Simulation summary

* triclinic KNi2Al2Ge2SbO12 (space group P-1): r²SCAN+U average surface energy of the equilibrium crystal shape 0.64 J/m², relative area of the most exposed facet family in the Wulff construction 67 %, flatness of the Wulff construction 4.03, elongation of the equilibrium morphology 1.05, Wulff shape sphericity Ψ 0.66, ΔEf (5 nm particle) -2.060 eV atom⁻¹
* triclinic YSb4I15 (space group P-1): r²SCAN+D3 ΔHf -0.6 eV atom⁻¹
* triclinic Fe4C13O12S4 (space group P-1): r²SCAN+rVV10 bulk elastic modulus 10 GPa
* trigonal AuB6N4 (space group P-3): r2SCAN meta-GGA cell volume per atom 10 Å3/atom
* rhombohedral PtSnI6 (11-20) (space group R-3): r²SCAN+rVV10 E_vac − E_VBM 6.0 eV
* cubic HgSn6As2 (space group Fd-3m): r2SCAN meta-GGA net magnetization 0.0 Bohr magnetons per atom
* alpha-PbO2-type GeO2 (space group Pbcn): HSE06 hybrid DFT cell volume per atom 9 Å3/atom [measured: GeO2 (P42/mnm): volume 9.20 Å³/atom (diffraction)]
* rhombohedral Rb2SrTaO3F3 (space group R3m): HSE06 hybrid DFT theoretical energy band gap 6.3 eV
* tetragonal Ta2Co2GaAs (space group I-42d): HSE06 hybrid DFT K_HSE06 208 GPa, G_HSE06 114 GPa, Young's modulus E from the HSE06 hybrid functional 290 GPa
* tetragonal CaYNi4Si4 (space group P4/mmm): r2SCAN meta-GGA bulk elastic modulus 129 GPa
* cubic Ba2Pd6Si (space group Fm-3m): r2SCAN meta-GGA ρ_calc 8.79 g cm⁻³, cohesive energy Ec 4.30 eV atom⁻¹, density of states at the Fermi energy 0.352 per eV per atom
* TaMo2O8 (space group Cm): r²SCAN+U+rVV10 site magnetic moment (max.) 0.39 Bohr magnetons, net magnetization 0.00 T, energy advantage of parallel spin alignment over the best alternative arrangement -7 meV per magnetic atom